## tetragonal YMg<sub>8</sub>Cu<sub>4</sub> (I4/mmm, #139)
r2SCAN+rVV10 results
calculated E<sub>gap</sub>: 0.0 eV

## cubic Hg<sub>8</sub>Te<sub>7</sub>S (F-43m, #216)
HSE06 hybrid DFT results
calculated E<sub>gap</sub>: 0.0 eV

## stannite Cu2ZnGeS4 (I-42m)
r2SCANh results
calculated E<sub>gap</sub>: 1.5 eV
lab value: band gap = 2.25 eV (stannite, 300 K, direct)

## monoclinic Ag<sub>2</sub>GeS<sub>3</sub> (Cc, #9)
r2SCAN+rVV10 results
calculated E<sub>gap</sub>: 1.4 eV
lab value: Ag2GeS3 (Cmc21): band gap = 1.98 eV (optical absorption edge)

## BiSc15Mo8O48 (Fmm2)
r2SCANh results
calculated E<sub>gap</sub>: 2.4 eV

## tetragonal ZnMnSnO<sub>4</sub> (P4<sub>1</sub>22, #91)
r2SCAN+U results
calculated E<sub>gap</sub>: 0.9 eV

## monoclinic CuInTeS (Cc, #9)
HSE06 hybrid DFT results
calculated E<sub>gap</sub>: 1.1 eV

## rhombohedral Mn<sub>3</sub>WO<sub>6</sub> (R3, #146)
HSE06 hybrid DFT results
calculated E<sub>gap</sub>: 2.8 eV

## monoclinic La<sub>12</sub>Y<sub>11</sub>ScO<sub>24</sub>(O<sub>2</sub>)<sub>12</sub> (Cm, #8)
r2SCAN meta-GGA results
calculated E<sub>gap</sub>: 4.1 eV

## rhombohedral magnesium hafnate (MgHfO<sub>3</sub>) (R3c, #161)
an optimally tuned hybrid with spin-orbit coupling results
calculated E<sub>gap</sub>: 7.9 eV

## cubic ZnHfF<sub>6</sub> (Fm-3m, #225)
PBE0 results
calculated E<sub>gap</sub>: 9.4 eV

## hexagonal delafossite copper scandium oxide
TASK results
calculated E<sub>gap</sub>: 3.0 eV
lab value: CuScO2 (phase not stated): band gap = 3.5 eV